DFT results

- full-Heusler Fe₂TiSi: r2SCAN meta-GGA bulk modulus B0 251 GPa
- CsHf4N5 in R-3m: r2SCAN meta-GGA bulk modulus B0 166 GPa
- W₂NiB₂ in Immm: r2SCAN meta-GGA bulk modulus B0 348 GPa
- BaPdZn in P6₃/mmc: DFT (PBEsol) bulk modulus B0 50 GPa
- LaCuSb₂ in P4/nmm: r2SCAN meta-GGA bulk modulus B0 54 GPa
- BaCN2 in I4/mcm: r2SCAN+rVV10 bulk modulus B0 67 GPa; vs measured: bulk modulus = 69 GPa (tetragonal, powder, 300 K, high-pressure synchrotron X-ray diffraction in diamond anvil cell)
- Ta₃Ni₅Sb₅ in C2: r2SCAN meta-GGA bulk modulus B0 128 GPa
- RbPt₂IrSe₆ in C2/m: r2SCAN+rVV10 bulk modulus B0 30 GPa